With LDA+SOC, we obtain for Rh₂CuPb (Fm-3m, cubic) (remark: without LO-TO splitting) a top zone-centre optical mode of 194 cm^-1.
With MACE-MPA-0 (machine-learned potential), we obtain for Si₅C (P3m1, trigonal) (remark: without LO-TO splitting) a top zone-centre optical mode of 638 cm^-1.
With PBEsol+D3(BJ), we obtain for Na₂AgCl₃ (Immm, orthorhombic) (remark: without LO-TO splitting) a top zone-centre optical mode of 227 cm^-1.
With r²SCAN, we obtain for 3R-YCuO₂ (+1% biaxial strain in the (11-20) plane) (remark: without LO-TO splitting) a top zone-centre optical mode of 663 cm^-1.
With rVV10, we obtain for SnSb₂S₂Te₂ (R3m, rhombohedral) (+1.6% uniaxial strain along [1-100]) (remark: without LO-TO splitting) a top zone-centre optical mode of 220 cm^-1.
With PBEsol, we obtain for SrRu₂O₆ (P-31m, trigonal) (-4.5% biaxial strain in the (0001) plane) (remark: without LO-TO splitting) a top zone-centre optical mode of 633 cm^-1. In experiments on unstrained SrRu2O6 (layered hexagonal, Ru honeycomb, P-31m), the highest zone-centre phonon is 632.5 cm⁻¹ (powder, 300 K, polarized Raman).
With rVV10, we obtain for InGeS₃ (C2/m, monoclinic) (-3% biaxial strain in the (001) plane) (remark: doubtful: this method may have relaxed the cell to another structure than the given one; without LO-TO splitting) a top zone-centre optical mode of 419 cm^-1.
Calculations on stannite Cu2CdSnS4 (I-42m) (+2.4% uniaxial strain along [100]) with PBEsol (remark: without LO-TO splitting) yield a top zone-centre optical mode of 337 cm^-1.
Calculations on VCoSb (F-43m) (at 2.5 GPa) with r²SCAN (remark: doubtful; without LO-TO splitting) yield a top zone-centre optical mode of 240 cm^-1.
With PBEsol+D3(BJ), we obtain for Cu3N (Pm-3m) (+2.25% biaxial strain in the (001) plane, other dimensions held) (remark: without LO-TO splitting) a top zone-centre optical mode of 735 cm^-1. In experiments on Cu3N (cubic anti-ReO3, Pm-3m), the highest zone-centre phonon is 629.1 cm⁻¹ (film, FTIR reflectivity and transmissivity).
Calculations on HfTaSe₂Te₂ (P-3m1, trigonal) with r2SCAN+rVV10 (remark: without LO-TO splitting) yield a top zone-centre optical mode of 232 cm^-1.
With HSE06, we obtain for magnesium silicon phosphide (Pna2₁, orthorhombic) (remark: without LO-TO splitting) a top zone-centre optical mode of 508 cm^-1.